Simulation summary

| compound | space group | system | method | remark | result | expt. |
|---|---|---|---|---|---|---|
| monoclinic HgGaS2Cl | No. 10 | - | MACE-MPA-0 (machine-learned potential) | without LO-TO splitting | maximum zone-center phonon frequency (no LO-TO splitting) 354 1/cm | - |
| tetragonal Ag2NiSn | No. 129 | -1.5% biaxial strain in the (001) plane | PBEsol | doubtful | E_strained − E_unstrained 2.317 meV per atom | - |
| monoclinic ordered Cd0.5Hg0.5S | No. 8 | +0.5% uniaxial strain along [100] | AM05 | - | CBM effective mass 0.06 m0 | - |
| orthorhombic In2Ga2P3Sb | No. 38 | +3% biaxial strain in the (010) plane | PBEsol | - | theoretical band-gap energy 0.00 eV | - |
| monoclinic CdZn2O3 | No. 8 | - | LDA | doubtful: the gap is so narrow that the bands may be crossed or inverted | theoretical band-gap energy 0.14 eV | - |
| trigonal TiTaW2 | No. 164 | - | PBEsol | - | DOS within ~0.4 eV of EF 0.998 states/eV per atom | - |
| rhombohedral Sc4RuZnGa2 | No. 166 | -1.5% uniaxial strain along [0001] | PBEsol | - | average transverse strain 0.287 % | - |
| fluorite-type NiSi2 | - | +1% biaxial strain in the (001) plane | BLYP | - | volume per atom 14.4 Å³ per atom | unstrained NiSi2 (Fm-3m): volume 13.17 Å³/atom (diffraction) |